AgAl6AuLa2 in P4mm, no. 99 was studied in PET-OMAD-S (machine-learned potential), where its G_VRH equals 39.43 GPa, its VRH-averaged elastic modulus E equals 101.4 GPa, its elastic constant C11 equals 116.8 GPa, its elastic constant C12 equals 57.06 GPa, its elastic constant C13 equals 58.92 GPa and its elastic constant C33 equals 129.5 GPa.

Within DFT (PBE), CdMgSe4Zn2 in Pm, no. 6 (+1.6% (001) biaxial strain, out-of-plane dimension fixed) is found to have an average nearest-neighbour interatomic distance of 2.548 Å, a d_min(Zn–first shell) of 2.507 Å and a maximum first-shell bond length around zinc of 2.569 Å.

Within optB88-vdW, anatase HfO2 in I4_1/amd, no. 141 is found to have a volume per atom of 14 Å^3/atom. As measured, HfO2 (P21/c) has a volume of 11.53 Å³/atom (diffraction).

Ge5Si9 in R3m, no. 160 (biaxial ε∥ = +0.5%, (10-10) plane) was studied in GFN1-xTB (tight binding) (remark: doubtful: the gap is so narrow that the bands may be inverted), where its conduction-band effective mass equals 0.34 m0.

Within DFT (r2SCAN), FeO6VZr in C2/m, no. 12 is found to have a magnetic moment of 0.0 μB/atom.

Within DFT (PBEsol), TaNbP2 in Imm2 is found to have a volume per atom of 16 Å^3/atom.

Within DFT (PBE), RuS4Ta in P2_1/c, no. 14 (pressurized to 5 GPa) is found to have a volume per atom of 16 Å^3/atom.

Within GFN1-xTB (tight binding), Al6As5Sb in P3m1, no. 156 (remark: without LO-TO splitting) is found to have an ω_max(Γ) of 410 cm-1.

ordered Hf0.5Zr0.5O2 in Pc, no. 7 (biaxial ε∥ = +0.8%, (001) plane) was studied in PET-OMAD-S (machine-learned potential), where its volume per atom equals 11 Å^3/atom.

Pb2HfTiO6 in P4mm (started as Cm) was studied in DFT (PBE), where its volume per atom equals 14 Å^3/atom.

AsB2N in P-4m2, no. 115 was studied in DFT (r2SCAN), where its lattice parameter a equals 2.991 Å, its cell parameter along the c axis equals 4.280 Å, its volumetric mass density equals 4.795 g cm⁻³, its average nearest-neighbour interatomic distance equals 1.783 Å, its d_min(As–first shell) equals 1.976 Å and its maximum first-shell bond length around arsenic equals 1.976 Å.

Within DFT (PBEsol), Ba2CeMoO6 in P4/mmm, no. 123 is found to have a lattice parameter a of 4.221 Å, a cell parameter along the c axis of 8.566 Å, a volumetric mass density of 6.600 g cm⁻³ and an average nearest-neighbour interatomic distance of 2.221 Å.